First-principles data

BaW6Br3Cl11 (P21) | HSE06 | theoretical minimum direct band gap: 4.31 eV | theoretical SOC-corrected band gap: 4.08 eV
AgBi<sub>5</sub>Te<sub>2</sub> (P-3m1) | r2SCAN+rVV10 | volume: 33.5 Å³/atom
FePt<sub>2</sub>TaO<sub>8</sub> (Immm), (100)-oriented surface | r2SCAN+U | valence band maximum below the vacuum level: 6.52 eV
In<sub>9</sub>O<sub>8</sub> (Fm-3m), (100)-oriented surface | r2SCAN | surface energy γ: 0.53 J/m2
Zr<sub>2</sub>B<sub>2</sub>N (R-3m) | r2SCAN | ΔE<sub>f</sub>: -1.37 eV per atom
Au<sub>2</sub>SbAsTe<sub>2</sub> (Cc) | r2SCAN+rVV10 | total magnetic moment per atom: 0.00 μB/atom
Ca<sub>2</sub>Zr<sub>7</sub>O<sub>16</sub> (P-1) | r2SCAN | G: 72 GPa | Young's modulus (Y): 187 GPa
Hf<sub>2</sub>BiS (P6<sub>3</sub>/mmc) | r2SCAN | crystal density: 11.88 g/cc | ΔE vs. competing phases: 141 meV/atom | cohesive energy of the solid: 5.32 eV per atom | density of states at the Fermi level: 0.41 per eV per atom
ScTiCoZn (F-43m) | r2SCAN | total magnetic moment per atom: 0.05 μB/atom
AgCu<sub>2</sub>Sc<sub>3</sub>S<sub>6</sub> (P31m) | HISS | theoretical electronic band gap at the HISS level: 2.59 eV | theoretical E<sub>g</sub>^dir − E<sub>g</sub> (HISS): 0.63 eV
LiSrCu<sub>2</sub>Sb<sub>2</sub> (P-3m1) | r2SCAN | bulk modulus B: 57 GPa
K<sub>6</sub>(XeO<sub>6</sub>)(O<sub>2</sub>) (P-1) | r2SCAN | G: 18 GPa | Young's modulus (Y): 46 GPa
HfSe<sub>5</sub> (Pmmn) | rev-vdW-DF2 | volume: 26.9 Å³/atom
Bi<sub>2</sub>Nb<sub>3</sub>Te<sub>5</sub> (I-43m), temperature: 600, bands: hse06, carriers: electrons, doping: 19 | r2SCAN's bands fitted to HSE06's (with spin-orbit coupling) | bandgap of the input band structure (HSE06 with SOC): 0.83 eV
ordered PaSn<sub>2.5</sub>Ge<sub>0.5</sub> (P4/mmm) | r2SCAN (remark: the magnetic order is undecided) | total magnetic moment per atom: 0.00 μB/atom
Fe<sub>2</sub>Mo<sub>3</sub>O<sub>8</sub> (P6<sub>3</sub>mc) | r2SCAN | volume: 11.0 Å³/atom [expt.: volume = 11.16 Å³/atom (diffraction)]
PtHg<sub>2</sub> (P-3m1) | optB86b-vdW | volume: 19.1 Å³/atom [expt.: PtHg2 (P4/mmm): volume = 21.33 Å³/atom (diffraction)]
ordered Cs<sub>2</sub>TeSe<sub>1.5</sub>S<sub>0.5</sub> (Pm) | r2SCAN+rVV10 | theoretical minimum direct band gap: 1.26 eV
Pt<sub>3</sub>S<sub>2</sub> (Cmmm) | r2SCAN+rVV10 | width of the energy window where the principal components of Re ε differ in sign: 0.58 eV | C*<sub>ab</sub>: 5 | lightness in CIE L*a*b* colour space: 79 | CIELAB red–green component: -1 | CIELAB b*: 5 | smallest principal plasma frequency ħω_p: 3.18 eV
Li<sub>3</sub>Y<sub>2</sub>AlN<sub>4</sub> (P-3m1) | HSE06 | theoretical energy band gap: 2.56 eV
HfTi<sub>2</sub>B<sub>6</sub> (P6/mmm), spin-orbit: if heavy | the bands' velocities (r2SCAN, with PBEsol's spin-orbit correction) | r2SCAN plasma energy including any spin-orbit correction: 3.83 eV
TlCuCd<sub>2</sub>Sb<sub>2</sub>S<sub>6</sub> (I-42m), temperature: 300 | Boltzmann equation in PET-MAD, on a structure that the potential relaxed and DFT didn't | MLIP-BTE ⟨κ<sub>lat</sub>⟩ at 300 K: 0.44 W/m·K | MLIP-BTE lattice thermal conductivity κ<sub>L</sub> in the best-conducting direction at 300 K: 0.45 W/m·K | Boltzmann-transport lattice thermal conductivity κ<sub>l</sub> along the poorest-conducting direction at 300 K from a machine-learned force field: 0.41 W/m·K | MLIP-based Boltzmann-transport lattice thermal conductivity anisotropy (highest/lowest direction) at 300 K: 1.10 | isotopically pure mean κ<sub>L</sub> at 300 K (MLIP, BTE): 0.44 W/m·K | MLIP-BTE average phonon linewidth normalized by frequency at 300 K: 3.87 %
AgScSe<sub>2</sub> (R-3m) | HSE06 | theoretical energy band gap: 1.88 eV
GdCoO<sub>3</sub> (R-3c) | r2SCAN | ΔE<sub>f</sub>: -2.52 eV per atom